DFT results

With DFT-PBE, we obtain for ZrGe2SiO8 (C2) (+3% biaxial strain in the (001) plane) an average volume per atom of 18.7 Å³/atom.

With DFT-PBEsol, we obtain for AsTe (Fm-3m) (+0.5% biaxial strain in the (111) plane) (remark: doubtful) a near-Fermi-level density of states (DOS, window half-width ≈ 0.2 eV) of 0.536 states/eV per atom and a Fermi-surface average of v_F of 14.78 10⁵ m/s.

With DFT-PBEsol, we obtain for FePd (R-3m) (on the lattice of NiFe) (remark: doubtful) a near-Fermi-level density of states (DOS, window half-width ≈ 0.2 eV) of 0.759 states/eV per atom and a spin polarization ratio near the Fermi energy of -25.18 %.

With MACE-MPA-0 (machine-learned potential), we obtain for AlBiSc2O6 (R3) an average volume per atom of 12.3 Å³/atom.

Calculations on AlAsO4 (I-4) with PBE+D3 (remark: doubtful: it includes the strain energy of another functional's geometry) yield a formation energy per atom of -1.93 eV per atom. As measured, AlAsO4 (P3121) has a formation enthalpy of -1431.1 kJ/mol (298.15 K).

Calculations on wurtzite LiF (P63mc) (+1% biaxial strain in the (0001) plane) with DFT-PBEsol yield an out-of-plane strain normal to (0001) of -1.458 %.

With DFT-PBE, we obtain for NiFe2 (P-3m1) (-1% biaxial strain in the (0001) plane) a theoretical E_g of 0.00 eV.

Calculations on Ta2ScAlO8 (P2) with DFT-HSE06 yield a theoretical smallest direct gap of 5.457 eV.

With DFT-PBE, we obtain for TaLi2AsO6 (R3) (+2.4% biaxial strain in the (0001) plane, other dimensions held) an electron effective mass m* of 0.66 m0.

Calculations on Cs2CdTe2O6 (R-3m) with PBE+D3(BJ) (remark: doubtful) yield a harmonic mean of the directional hole effective masses of 2.668 m0.

With MACE-MPA-0 (machine-learned potential), we obtain for Al6N3P2As (P3m1) an elastic constant C44 of 44.50 GPa, a ν_VRH of 0.328, a v_L (polycrystal) of 7.507 km/s, a transverse sound velocity v_t of the polycrystalline aggregate of 3.796 km/s and a Debye temperature from elastic constants of 508.4 K.

Calculations on BaSrRuO4 (I4mm) (-1% biaxial strain in the (001) plane) with DFT-PBE yield an average volume per atom of 14.8 Å³/atom.

Calculations on Na2H2SbI (Pm) with HSE06@PBE yield a theoretical E_g of 1.09 eV.

With DFT-PBE, we obtain for PbNaKN2 (P-4m2) (+0.75% uniaxial strain along [110]) an average strain perpendicular to the loading direction of -0.120 %.

Calculations on Co2Sc3Ge3 (Cmcm) (+1% biaxial strain in the (001) plane) with DFT-PBEsol yield an average volume per atom of 16.1 Å³/atom. Experimentally, unstrained Co2Sc3Ge3 (Cmcm) has a volume of 16.76 Å³/atom (diffraction).

With MACE-MPA-0 (machine-learned potential), we obtain for Ni5Fe3Mn2 (P2/m) (+1.5% biaxial strain in the (001) plane) an E_strain of 3.983 meV/atom and an avg. in-plane stress (+ = tension) of 3.507 GPa.

With PBE+U, we obtain for FeLi2Na4O4 (P42/nmc) a unit-cell parameter a of 7.251 Å and a c-axis lattice parameter of 5.124 Å.

With MACE-MPA-0 (machine-learned potential), we obtain for ScInAg2O4 (P-3m1) an elastic constant C44 of 13.20 GPa.

Calculations on CsCl-type HgLa with RPBE yield an average volume per atom of 31.4 Å³/atom. Experiment gives HgLa (Pm-3m) a volume of 28.85 Å³/atom (diffraction).

Calculations on Heusler AlFe2Mn with DFT-PBEsol (remark: not the ground state) yield an average volume per atom of 11.0 Å³/atom.

With PBE+D3(BJ), we obtain for ordered W0.75Mo0.25S2 (Imm2) (remark: doubtful) an electron effective mass m* of 0.55 m0.

With PET-MAD-S 1.6 (machine-learned potential), we obtain for WMoReS9 (P3m1) (remark: without LO-TO splitting) an ω_max(Γ) of 504 1/cm.

With DFT-PBE, we obtain for Na4B2O5 (C2/c) (remark: without LO-TO splitting) an ω_max(Γ) of 1331 1/cm.

Calculations on L10 NiFe (P4/mmm) (+1.5% uniaxial strain along [001], other dimensions held) with DFT (LDA) yield a near-Fermi-level density of states (DOS, window half-width ≈ 0.2 eV) of 0.703 states/eV per atom, a Fermi-surface average of v_F of 4.119 10⁵ m/s, a spin polarization ratio near the Fermi energy of -34.80 % and a highest spin moment of any atom of 2.571 Bohr magnetons. Experimentally, unstrained Fe0.5Ni0.5 (alloy, Fm-3m) has an ordered moment of 2.54 μB (single crystal, for Fe, 300 K, disordered, neutron scattering).